| formula | symmetry | case | measured | functional | remark | result |
|---|---|---|---|---|---|---|
| cubic BP | - | - | volume = 11.77 Å³/atom (diffraction) | PBEsol, at 300 K with vibrations, on the crystal relaxed again in that | - | average volume per atom 11.7 Å3/atom |
| NaYTe<sub>4</sub>O<sub>10</sub> | P4<sub>2</sub>/nbc, No. 133 | - | volume = 16.82 Å³/atom (298 K, diffraction) | HSE06 | - | average volume per atom 16.8 Å3/atom |
| weissbergite (TlSbS<sub>2</sub>) | - | at the r2SCAN+rVV10 geometry | band gap = 1.56 eV (300 K, indirect, reflectivity) | G0W0 and the Wannier-Mott model, for the lowest exciton, which may be dark or indirect | with the binding by the Wannier–Mott model | theoretical opt. band gap 2.11 eV |
| MnV<sub>2</sub>O<sub>4</sub> | Fd-3m, No. 227 | - | a = 8.522 Å (cubic spinel, 298 K) | vdW-DF3-opt2 | - | a-axis length 8.395 Å |
| Tl<sub>4</sub>Nb<sub>2</sub>S<sub>11</sub> | P-1, No. 2 | - | volume = 25.44 Å³/atom (diffraction) | LAK | - | average volume per atom 28.3 Å3/atom |
| orthorhombic SiS<sub>2</sub> | - | - | - | HSE06 | - | theoretical band gap 4.26 eV |
| galena (PbS) | Fm-3m, No. 225 | - | cohesive energy = 135.9 kcal/mol (NaCl type) | r2SCAN+rVV10 | - | energy required to separate the solid into free neutral atoms 3.76 eV per atom |
| LaCuOS | P4/nmm, No. 129 | - | band gap = 3.14 eV (tetragonal layered LaCuOS-type, powder, optical absorption edge) | AM05 | - | theoretical smallest direct band-gap energy E<sub>g</sub>,dir 1.56 eV |
| Bi<sub>2</sub>MnTe<sub>4</sub> | R-3m, No. 166 | - | - | vdW-DF-cx | - | elastic modulus C<sub>33</sub> 46.5 GPa; elastic modulus C<sub>44</sub> 27.4 GPa; elastic modulus C<sub>66</sub> 23.5 GPa |
| CsSCN | Pnma, No. 62 | - | - | r2SCAN0 | - | rigidity modulus μ of the isotropic aggregate 4.96 GPa; E<sub>iso</sub> 13.3 GPa; isotropic Poisson's ratio 0.337; elastic modulus C<sub>11</sub> 20.2 GPa; elastic modulus C<sub>12</sub> 7.0 GPa; elastic modulus C<sub>13</sub> 14.6 GPa |
| InAs | - | - | Debye temperature = 249 K (sphalerite) | PBE0 | - | Debye temperature 256 K |
| K<sub>3</sub>NaSn<sub>3</sub>Se<sub>8</sub> | P4/nbm, No. 125 | at the r2SCAN+rVV10 geometry | - | evGW0 | - | theoretical smallest direct band-gap energy E<sub>g</sub>,dir 3.15 eV |
| La5Si3 | I4/mcm | - | - | SCAN | - | net magnetic moment μ 0.14 Bohr magnetons per atom |
| monteponite (CdO) | - | - | a = 4.7 Å | PBE | - | a-axis length 4.768 Å |
| rutile MnF<sub>2</sub> | P4<sub>2</sub>/mnm, No. 136 | at the r2SCAN+U geometry | refractive index = 1.476 (rutile, single crystal), size of the birefringence = 0.029 (at 632 nm) | PBEsol | on the structure from r²SCAN+U, of the electrons alone, at long wavelengths | index of refraction (n) 1.72; double refraction 0.00368 |
| ε-FeSi | P213 | - | bulk modulus = 176 GPa (B20, single crystal, single-crystal X-ray diffraction) | PET-OMat, Reuss's bound at 300 K, on a structure that the potential relaxed and DFT didn't | - | K<sub>0</sub> 207 GPa |
| Rb<sub>3</sub>Ta<sub>2</sub>AsS<sub>11</sub> | Cc, No. 9 | - | optical gap = 2.21 eV (powder, electronic absorption spectroscopy) | HSE06 | - | theoretical band gap 2.87 eV |
| KAg<sub>2</sub>SbS<sub>3</sub> | P-1, No. 2 | - | - | HSE06 | - | theoretical band gap 2.68 eV |
| Mn2SiO4 | Pnma | - | longitudinal speed of sound = 6.988 km/s (olivine, single crystal, 298 K, Hill average of single-crystal constants, resonance), transverse speed of sound = 3.636 km/s (olivine, single crystal, 298 K, Hill average of single-crystal constants, resonance), Debye temperature = 535 K (300 K, from elastic constants) | revPBE | - | longitudinal sound velocity 6.20 km/s; transverse acoustic velocity 2.96 km/s; Debye temperature 425 K |
| BaMn<sub>2</sub>Sb<sub>2</sub> | I4/mmm, No. 139 | - | band gap = 0.41 eV (tetragonal ThCr2Si2-type, four-probe electrical resistivity) | HSE06, corrected for spin-orbit coupling | - | theoretical band gap 0.77 eV |
| CaTi2O4-type MgCr<sub>2</sub>O<sub>4</sub> | - | - | - | rVV10 | - | rigidity modulus μ of the isotropic aggregate 91.4 GPa; E<sub>iso</sub> 236 GPa; isotropic Poisson's ratio 0.290; elastic modulus C<sub>11</sub> 336 GPa; elastic modulus C<sub>12</sub> 125 GPa; elastic modulus C<sub>13</sub> 79.1 GPa |
| 1T-ZrS2 | P-3m1 | - | a = 3.661 Å (CdI2 type) | PBE+D3 | - | a-axis length 3.635 Å; lattice parameter c 5.720 Å |
| cubic perovskite TlMnCl<sub>3</sub> | - | - | - | r2SCAN+D3 | D3 may have made this false | average volume per atom 25.2 Å3/atom |
| tetragonal BiOCl | P4/nmm, No. 129 | - | formation enthalpy = -366.9 kJ/mol (298.15 K) | r2SCAN, corrected for spin-orbit coupling | - | ΔE<sub>f</sub> -1.25 eV per atom |
| FeSi-type ReSi | - | - | formation enthalpy = -10.2 kcal/mol (cubic) | PBE | - | ΔE<sub>f</sub> -0.28 eV per atom |
| C15 HfV2 | Fd-3m | - | Debye temperature = 187 K (Laves phase, calorimetric) | r2SCAN0 | - | Debye temperature 372 K |
| In4(P2S6)3 | P21/c | - | - | r2SCAN+rVV10 | - | ΔE<sub>f</sub> -0.49 eV per atom |
| Tl2O | R-3m | - | volume = 22.51 Å³/atom (diffraction) | rVV10 | - | average volume per atom 24.0 Å3/atom |
| hexagonal NbB<sub>2</sub> | - | - | formation enthalpy = -247 kJ/mol, or -0.854 eV/atom (298 K, oxygen bomb calorimetry) | AM05 | - | ΔE<sub>f</sub> -0.81 eV per atom |
| TiCoSn | F-43m, No. 216 | - | volume = 18.08 Å³/atom (diffraction) | PET-OMATPES (a learned potential that was trained on r2SCAN), at its own relaxed structure and not DFT's | - | average volume per atom 17.3 Å3/atom |
| zircon-type LuVO<sub>4</sub> | I4<sub>1</sub>/amd, No. 141 | - | highest zone-centre phonon = 899 cm⁻¹ (Raman) | LAK | without LO-TO splitting | ω<sub>max</sub>(Γ) 919 1/cm |
| B19 TiPd | Pmma, No. 51 | - | - | BLYP | - | site-resolved spin magnetic moment of Ti 0.00 Bohr magnetons |